| Compound | Space group | System | Functional | Remark | Result | observed |
|---|---|---|---|---|---|---|
| hafnium tetrachloride (HfCl$_{4}$) | P2/c, #13 | +2% uniaxial strain along [100] | PBE+D3(BJ) | without LO-TO splitting | highest-frequency Γ mode without LO–TO splitting 384 cm-1 | - |
| GeSi7C8 | Pm | - | PET-OMAD-S (machine-learned potential) | - | minimum optical phonon frequency ω$_{min}$ at the Γ point (imaginary modes negative) 153.3 cm-1 | - |
| ordered MgBr$_{1.5}$I$_{0.5}$ | P3m1, #156 | - | r²SCAN+rVV10 | - | mean atomic volume 28.4 Å³ per atom | - |
| KScSn$_{2}$O$_{6}$ | Amm2, #38 | - | r2SCAN meta-GGA | - | maximum first-shell bond length around scandium 2.234 angstrom | - |
| coesite (SiO2) | C2/c | - | PBE+D3(BJ) | - | calculated min. direct gap 5.885 eV | SiO2 (P42/mnm): optical gap = 8.75 eV (single crystal, 290 K, optical absorption threshold) |
| lead selenide (PbSe) | - | sheet | GGA-PBEsol | without LO-TO splitting | highest-frequency Γ mode without LO–TO splitting 172 cm-1 | - |
| SnLaSbTe4 | - | sheet | revTPSS | - | calculated band gap 0.71 eV | - |
| CoPd$_{5}$Br$_{2}$ | - | sheet, on the lattice of CoPd5I2 | r2SCAN meta-GGA | - | density of electronic states g(E) within roughly 0.2 eV on either side of the Fermi level 0.849 states/eV per atom; degree of spin polarisation around E$_{F}$ -43.23 %; maximum local spin moment 2.449 μ_B | - |
| WMo3S8 | Imm2 | - | rev-vdW-DF2 | - | E$_{form}$ -1.02 eV/atom | - |
| SrAl$_{2}$TiO$_{6}$ | I$\bar{4}$2m, #121 | - | rigid-ion Morse (force field) | doubtful: it relaxed to a cell whose proportions differ from the given one's by over 8%; without LO-TO splitting | highest-frequency Γ mode without LO–TO splitting 877 cm-1 | - |
| CdSnNSb | P3m1 | - | GGA-PBE | - | density 5.935 g cm⁻³; avg. NN distance r$_{NN}$ 2.340 angstrom; cell parameter a 4.104 angstrom; cell length c 7.037 angstrom; mean first-shell distance at the Sn site 2.071 angstrom | - |
| LiLaRu2O6 | Imm2 | - | GGA-PBEsol | - | density of electronic states g(E) within roughly 0.2 eV on either side of the Fermi level 0.777 states/eV per atom; degree of spin polarisation around E$_{F}$ 4.65 %; maximum local spin moment 0.391 μ_B | - |
| Hf$_{9}$V$_{3}$WAs | P6$_{3}$/mmc, #194 | - | GGA-PBE | - | mean atomic volume 19.7 Å³ per atom | - |
| LiRhSc$_{2}$ | Fm$\bar{3}$m, #225 | - | r2SCAN meta-GGA | - | mean atomic volume 17.5 Å³ per atom | - |
| VReIr$_{6}$ | P$\bar{6}$m2, #187 | - | PET-OMat-S (machine-learned potential) | - | minimum optical phonon frequency ω$_{min}$ at the Γ point (imaginary modes negative) 86.07 cm-1 | - |
| Li$_{2}$Pb | Fm$\bar{3}$m, #225 | - | PET-MAD-S 1.6 (machine-learned potential) | - | E$_{form}$ -0.11 eV/atom | - |